Within PET-OMAD-S (machine-learned potential), a (110) slab of Au₂CuSn₃ (Cmcm) (thickness t = 8.3 Å) is found to have a surface energy of 0.79 J/m2.
Within DFT (r2SCAN), neutral Vac_{S} (site 2 of 4) in Cu₄MnSi₂S₇ (P1) (supercell of 28 atoms) is found to have a net spin moment of the cell of 10 μB and a largest spin moment on one atom of 4.410 μB.
Within DFT (PBEsol), the (11-20) surface of Al4NP3 (R3m) (9.2 Å film) is found to have a surface energy of 0.58 J/m2.
Within DFT (LDA), barium diselenide (C2/c) is found to have a formation energy of -1.41 eV/atom.
Within HISS, Mn₂Rh₆B (Fm-3m) is found to have a density of states within about 0.4 eV of the Fermi level of 0.501 states/eV per atom, a spin polarisation near the Fermi level of -3.91 % and a largest spin moment on one atom of 4.467 μB.
TaNb₂WS₈ (P-6m2) was studied in r2SCAN+D3(BJ), where its density of states within about 0.4 eV of the Fermi level equals 0.507 states/eV per atom.
Ge_{Al} (11-fold site) in Fe₅Al₈ (I-43m) (substituted fraction x = 1/16) was studied in HSEsol, where its density of states within about 0.4 eV of the Fermi level equals 0.302 states/eV per atom, its spin polarisation near the Fermi level equals -13.80 %, its net spin moment of the cell equals 20.64 μB and its largest spin moment on one atom equals 2.776 μB.
A neutral S-on-Te antisite (site 2 of 5) in MgCd5STe5 (P3m1) (36-atom cell, from the pure elements) was studied in DFT (r2SCAN), where its formation energy equals -0.40 eV.
Within SevenNet-l3i5 (machine-learned potential), Ni7Cu2 (P-31m) is found to have an elastic constant C44 of 57.87 GPa, a Poisson's ratio (Hill average) of 0.338, a longitudinal speed of sound in a polycrystal of 5.643 km/s, a transverse speed of sound in a polycrystal of 2.793 km/s and an elastic Debye temperature of 419.9 K.
Within hybrid DFT (HSE06), Be₄CdZn₃Te₈ (P3m1) is found to have a calculated widest gap near the Fermi level of 2.119 eV and a calculated gap between filled and empty levels of 2.119 eV.
Within hybrid DFT (HSE06), a (10-10) slab of ZrOsAs (P-62m) (thickness t = 22.7 Å) is found to have a density of states within about 0.2 eV of the Fermi level of 0.373 states/eV per atom.
Neutral Nb_{Ta} in TaNb₂Mn₃ (P4/mmm) (24-atom supercell, referenced to the pure elements) was studied in PET-OMat-S (machine-learned potential), where its formation energy equals 0.32 eV.
Within DFT (PBEsol), MgFePd6 (P4/mmm) is found to have a lattice constant a of 3.863 Å, a lattice constant c of 7.722 Å, a density of 10.36 g/cm³, a mean distance to the nearest neighbour of 2.696 Å and a mean distance from Mg to its 12 nearest neighbours of 2.762 Å.
Within vdW-DF2, Cu substituting for Pd (next to 2 Mo and 10 Pd) in MoPd7 (Fmmm) (1 in 28) (remark: doubtful: it includes the strain energy of another functional's geometry) is found to have a substitution energy of 0.14 eV.
Within DFT (LDA), Al_{Ga} in BiGaTeO₆ (P312) (substituted fraction x = 1/6) is found to have a calculated widest gap near the Fermi level of 2.318 eV and a calculated gap between filled and empty levels of 2.318 eV. When undoped BiGaTeO6 (P312) is measured, the band gap is 3.49 eV (298 K, UV-vis diffuse reflectance).
Within r2SCAN+rVV10, Al_{Sn} in PbSnSSe (R-3m) (substituted fraction x = 1/8) is found to have a calculated widest gap near the Fermi level of 0.206 eV and a calculated gap between filled and empty levels of 0.000 eV.
Within r2SCAN+D3(BJ), the (110) surface of Y5Te (P4/mmm) (5.4 Å film) is found to have a surface energy of 0.94 J/m2.
A neutral Si vacancy in Ca3CuIn3Si2 (P31m) (27-atom cell) was studied in DFT (LDA), where its density of states within about 0.4 eV of the Fermi level equals 0.320 states/eV per atom.
A thin (010)-oriented layer of FeCo₂B (thickness ~10 Å, Pd replacing the outermost Co atoms) was studied in DFT (LDA), where its work function equals 4.84 eV.
A (100) slab of BaPd₂InGe (P4/nmm) (thickness t = 4.5 Å) was studied in hybrid DFT (HSE06), where its work function equals 3.05 eV.
Within MACE-MPA-0 (machine-learned potential), Ti5NbAl2C4 (P-3m1) is found to have a shear modulus (Hill average) of 101.2 GPa, a Young's modulus (Hill average) of 245.5 GPa, an elastic constant C11 of 345.9 GPa, an elastic constant C12 of 111.2 GPa, an elastic constant C13 of 62.00 GPa and an elastic constant C33 of 190.3 GPa.
Mg_{Ca} (14-fold site) in Ca₉Sn₃O₂ (P-3m1) (substituted fraction x = 1/18) was studied in hybrid DFT (HSE06), where its substitution energy equals 1.22 eV.
Within DFT (LDA), neutral Vac_{Sn} (site 2 of 2) in beta-LiSn (I4₁/amd) (24-atom simulation cell, Li-rich chemical potentials) (remark: doubtful: it includes the strain energy of another functional's geometry) is found to have a formation energy of 0.33 eV.
Within DFT (r2SCAN), Ta_{Al} (site 5 of 5) in titanium trialuminide (I4/mmm) (4.17% Ta doping) is found to have a lattice constant a of 3.877 Å, a lattice constant c of 33.53 Å, a mean distance from the doped site to its 12 nearest neighbours of 2.818 Å and a change in volume per atom of 0.994 %.